Computed values

Formula  Space group  System  Method  Remark  Result  experimental value
orthorhombic Sc2InYN4  No. 65  -  DFT-LDA  -  bulk modulus B0 205 GPa  -
rhombohedral ordered Ge0.5Si0.5C  No. 160  -  HSE  -  calculated band gap Eg 1.1 eV  -
monoclinic Sr2Ca2Cd2P2BiSb  No. 8  -  PET-OMAD-S (machine-learned potential)  -  GH 24.32 GPa; VRH Young's modulus 60.70 GPa; Poisson's ratio (Voigt–Reuss–Hill average) 0.248; polycrystalline longitudinal sound velocity 3.726 km s⁻¹; transverse wave speed cT in a polycrystalline solid 2.157 km s⁻¹; Debye temperature ΘD from the average sound velocity 235.5 K  -
tetragonal VPd  No. 123  -  optB86b-vdW  -  density of states within about 0.2 eV of the Fermi energy 0.965 states/eV per atom; average Fermi velocity 3.837 10⁵ m/s; ħω_p (directional average) 5.576 eV; ħω_p,ab 5.571 eV; c-axis Drude plasma frequency 5.586 eV; bulk resistivity × MFP, directional mean 7.098 10⁻¹⁶ Ω m²  -
Ti2ZnSb3  P-4m2  -  GGA-PBEsol  without LO-TO splitting  maximum zone-center phonon frequency (no LO-TO splitting) 248 cm-1  -
monoclinic LaPbSOCl  No. 6  -  SevenNet-0+D3(BJ) (machine-learned potential)  -  bulk modulus B0 40 GPa  -
Nb5Ru  Cmmm  -  PET-OMat-S (machine-learned potential)  -  GH 47.29 GPa; VRH Young's modulus 131.2 GPa; Poisson's ratio (Voigt–Reuss–Hill average) 0.387; polycrystalline longitudinal sound velocity 5.359 km s⁻¹; transverse wave speed cT in a polycrystalline solid 2.297 km s⁻¹; Debye temperature ΘD from the average sound velocity 297.9 K  -
cubic Ca8CoPt  No. 225  -  GGA-PBEsol  -  transverse wave speed cT in a polycrystalline solid 2.373 km s⁻¹; Debye temperature ΘD from the average sound velocity 243.8 K  -
SrCaNi2Si2  P4mm  -  HSE  -  calculated band gap Eg 0.0 eV  -
Bi2OSe2  C2/m  -  r2SCAN+D3(BJ)  -  D_calc 7.768 g/cm³; ⟨dNN⟩ 2.476 Å; cell length a 11.41 Å; b-axis length 4.194 Å; cell length c 10.85 Å; cell angle beta (conventional cell) 102.9 degrees  -
KAsS2  P-3m1  -  DFT-LDA  -  calculated Eg (direct) 1.629 eV  -
orthorhombic MgHg3S2Te2  No. 38  -  PET-OMAD-S (machine-learned potential)  -  atomic volume 29 Å3/atom  -
monoclinic Zr3Rh6Fe2Co  No. 12  -  PET-OMat-S (machine-learned potential)  not the ground state  atomic volume 15 Å3/atom  -
tetragonal Ca4ZnAl  No. 123  -  PET-OMat-S (machine-learned potential)  -  atomic volume 31 Å3/atom  -
triclinic ZrMo3S4Se2Te2  No. 1  -  MS0  -  density of states within about 0.4 eV of the Fermi energy 0.559 states/eV per atom  -
beta-CuCNS  No. 160  -  HSE  -  calculated band gap Eg 3.5 eV  optical gap = 3.6 eV (β, p-type, absorption edge at 345 nm, diffuse reflectance)
tetragonal HfPdCuSi2  No. 119  -  vdW-DF-cx  -  lowest zone-centre optic mode frequency (negative when imaginary) 115.8 cm-1  -
trigonal Ga5AlSb6  No. 156  -  r2SCAN+D4  -  atomic volume 29 Å3/atom  -
Sr3CaN2F2  R-3m  -  r²SCAN  -  cell length a 7.387 Å; cell length c 18.38 Å; D_calc 4.231 g/cm³; ⟨dNN⟩ 2.543 Å  -
Co2AlGe2  P-3m1  -1% biaxial strain in the (0001) plane  HSEsol+SOC  -  density of states within about 0.2 eV of the Fermi energy 0.237 states/eV per atom; energy difference ΔE with respect to the unstrained lattice 2.315 meV per atom; avg. in-plane stress (+ = tension) -3.022 GPa  -
scheelite-type BiAsO4  -  -1.5% biaxial strain in the (110) plane  GGA-PBEsol  without LO-TO splitting  maximum zone-center phonon frequency (no LO-TO splitting) 785 cm-1  -
tetragonal Cs2PbF2Cl2  No. 139  -  GGA-PBEsol  -  second-order elastic constant C13 8.73 GPa; second-order elastic constant C33 35.14 GPa; second-order elastic constant C44 5.17 GPa; Poisson's ratio (Voigt–Reuss–Hill average) 0.303; polycrystalline longitudinal sound velocity 2.851 km s⁻¹; transverse wave speed cT in a polycrystalline solid 1.514 km s⁻¹  -
Ag3Al5  Amm2  -  MACE-MPA-0 (machine-learned potential)  -  formation energy from the elements 0.0 eV per atom  -
rhombohedral Rb2YGaBr6  No. 148  -  HSE  -  lowest zone-centre optic mode frequency (negative when imaginary) 16.75 cm-1  -
tetragonal Mg2CdZnO4  No. 115  +1% biaxial strain in the (001) plane  PBEsol on HSE06 bands with spin–orbit coupling  -  orientation-averaged electron mobility at 300 K 159.0 cm2/V·s; electron mobility (strain-plane average, 300 K) 157.2 cm2/V·s; mobility of electrons along the normal to the strained plane at T = 300 K 162.6 cm2/V·s  -
rhombohedral CoZnSn2O6  No. 146  -  PBEsol+DMFT  -  largest persistent d-electron local moment in the paramagnet 2.872 Bohr magnetons; highest instantaneous on-site magnetic moment of the d electrons 2.896 Bohr magnetons  -
rhombohedral KSr2O6I  No. 148  +1.5% biaxial strain in the (11-20) plane  GGA-PBEsol  -  atomic volume 16 Å3/atom  -
orthorhombic TaGa  No. 63  -  GGA-PBEsol  -  density of states within about 0.2 eV of the Fermi energy 0.227 states/eV per atom; average Fermi velocity 4.998 10⁵ m/s; ħω_p (directional average) 3.446 eV; bulk resistivity × MFP, directional mean 25.51 10⁻¹⁶ Ω m²  -
monoclinic Au2Ag5  No. 12  -  PET-OMat-S (machine-learned potential)  without LO-TO splitting  maximum zone-center phonon frequency (no LO-TO splitting) 145 cm-1  -
rhombohedral Ca2ScIO6  No. 146  -  HSE  -  calculated band gap Eg 3.9 eV  -
Z-phase NbCrN  -  -1% uniaxial strain along [001]  r²SCAN  -  cell length a 3.014 Å; cell length c 7.284 Å; D_calc 7.976 g/cm³; ⟨dNN⟩ 2.063 Å; minimum first-shell coordination distance d_min of Cr 2.020 Å; d_max from Cr to its first coordination shell 2.020 Å  unstrained NbCrN (P4/nmm): a = 3.029, c = 7.36 Å (powder X-ray diffraction)
tetragonal MgSn3  No. 139  -  rev-vdW-DF2  -  atomic volume 26 Å3/atom  -